NbSnPtSe6, sheet; PET-MAD-S 1.6 (machine-learned potential); formation energy -0.53 eV/atom
PbSeO3, sheet; DFT-PBEsol; lattice constant a 5.878 Å; lattice constant b 6.723 Å; mean distance to the nearest neighbour 1.836 Å; height between the outermost atoms 2.639 Å; mean distance from Se to its 3 nearest neighbours 1.728 Å
rhombohedral CoAgSi$_{4}$ (R$\bar{3}$m), (11$\bar{2}$0) surface, 3.8 Å thick layer; DFT-PBE; work function 4.80 eV
trigonal B$_{3}$N$_{2}$P (P3m1); DFT-PBEsol; formation energy -0.58 eV/atom
CoCu2 (P-3m1); PET-OMat-S (machine-learned potential); bulk modulus 157 GPa
BiSbSeTe2 (C2/m), sheet, 2 layers; PET-OMat-S+D3(BJ) (machine-learned potential); cleavage energy 0.40 J/m2
trigonal AgGaO$_{2}$ (P3m1), (11$\bar{2}$0) surface, 7.8 Å thick layer; DFT-PBEsol; electron affinity 5.26 eV
orthorhombic Co$_{3}$NiSi$_{8}$ (Pmmm), $\mathrm{Fe_{Co}}$ defect (site 2 of 2), 1/6 substitution; DFT (LDA); substitution energy 0.45 eV
trigonal CdHgTe$_{2}$ (P3m1), $\mathrm{Te_{Cd}}^{×}$ defect, supercell size: 36 atoms, reference: pure elements; MACE-MPA-0 (machine-learned potential); formation energy 1.99 eV
rock-salt SrO (Fm$\bar{3}$m), (001) surface, 10.4 Å thick layer; DFT-PBE; electron affinity 1.19 eV; vs lab value: SrO (Fm-3m): electron affinity 1 eV
hexagonal close-packed Ru, (0001) surface, 10.7 Å thick layer; DFT-PBE; computed band gap 0.00 eV; vs lab value: bulk Ru (P63/mmc): band gap 0 eV (a metal, no gap)
orthorhombic SnO (Pmn2$_{1}$), sheet, 1L; HSE06@PBE; computed band gap 3.41 eV; vs lab value: SnO (P4/nmm): optical gap 4.2 eV (nanostructure, 1 layer, electron energy-loss onset)